Computed values

MgCu2S2 [#164]; HSE06, on the structure from HSE06; ion-clamped dielectric constant from the HSE06 hybrid functional: 6.67
Ruddlesden-Popper distrontium stannate [#139]; r²SCANh; theoretical band gap E_g: 4.51 eV [observed: Sr2SnO4 (Cmce): optical gap 4.6 eV (roughly, at an unstated temperature, by optical absorption)]